Net moment: calculated and measured

MnCoSb (Fm-3m). Calculations give 1.223 μB/atom with r²SCAN. Measurements give 1.27 μB (saturation moment per atom, Fm-3m superstructure of C1b, stoichiometric bulk sample) and 1.333 μB (saturation moment per atom, magnetization).

SmFeSi (P4/nmm). Calculations give 1.975 μB/atom with GGA-PBEsol and 2.026 μB/atom with PBEsol+U. In the lab it is 0.1 μB (saturation moment per atom, PbFCl type).

GdNiO3 (Pnma). Calculations give 1.6 μB/atom with r²SCAN, 1.598 μB/atom with GGA-PBE, 1.6 μB/atom with HISS, 1.525 μB/atom with GGA-PBEsol, 1.6 μB/atom with r2SCAN+U, 1.6 μB/atom with PBE+U and 1.6 μB/atom with HSE06. Measurements give 1.5 μB (saturation moment per atom, powder, in a saturating field, 2 K, magnetization to 14 T).

Rh2NiGe (Fm-3m). Calculations give 0.239 μB/atom with vdW-DF-C09, 0.247 μB/atom with SOGGA, 0.242 μB/atom with GGA-PBEsol and 0.312 μB/atom with r²SCAN. In the lab it is 0.1425 μB (saturation moment per atom, 4.2 K, magnetization).